r²SCAN gives the Ta-Ni compound TaNi7 in Fm-3m, No. 225 (ε_[110] = +3%, uniaxial) (remark: doubtful) a volume of 11 Å³ per atom.

r²SCAN predicts that silver lanthanum gallium oxide (Ag3LaGa2O6) in C2/m, No. 12 (ε_[100] = -1%, uniaxial) has a volume of 14 Å³ per atom.

rVV10 predicts that CBrN in P4/nmm, No. 129 (external pressure of 1 GPa) has a volume of 20 Å³ per atom.

r²SCAN predicts that the La-Pd-Cu-Li compound LaPdCuLi in R3m, No. 160 has a volume of 20 Å³ per atom.

GGA-PBEsol predicts that ScHfNO2 in I212121 has a volume of 12 Å³ per atom.

PET-OMat-S (machine-learned potential) predicts that scheelite-type barium tungstate ((001) in-plane biaxial strain of -2.25%) has a volume of 17 Å³ per atom.

r2SCAN+rVV10 predicts that hafnium tungsten vanadium selenide (Hf2WV2Se10) in P-3m1, No. 164 has a volume of 22 Å³ per atom.

r2SCAN+D3(BJ) gives CsSbN2 in Fd-3m, No. 227 (external pressure of 1 GPa) a volume of 22 Å³ per atom.

Experiment gives unstrained Bi2Se2Te (R-3m) a volume of 29.43 Å³/atom (diffraction). GFN1-xTB (tight binding) gives Bi2Se2Te in R3m, No. 160 ((0001) in-plane biaxial strain of +3%) a volume of 27 Å³ per atom.

r²SCAN gives indium gallium phosphide (InGa6P7) in I-4m2, No. 119 ((110) in-plane biaxial strain of +1%) a volume of 21 Å³ per atom.

Experiment gives Br (Cmce) a volume of 31.89 Å³/atom (5 K, diffraction). HSE06+D3 gives bromine in Cmce, No. 64 a volume of 36 Å³ per atom.

When C10H16N2O2 (P-1) at ambient pressure is measured, the volume is 8.25 Å³/atom (150 K, diffraction). rVV10 gives C10H16N2O2 in P-1, No. 2 (external pressure of 1 GPa) a volume of 8 Å³ per atom.

GGA-PBEsol predicts that NbTi2SiC4 in P3m1 has a volume of 12 Å³ per atom.

rev-vdW-DF2 gives CrPTe3 in C2/m, No. 12 ((001) in-plane biaxial strain of +1%) a volume of 27 Å³ per atom.

LDA predicts that MoSe3 in Cmcm has a volume of 23 Å³ per atom.

SevenNet-l3i5 (machine-learned potential) gives titanium rhodium cobalt germanide (TiRhCoGe) in R3m, No. 160 a volume of 14 Å³ per atom.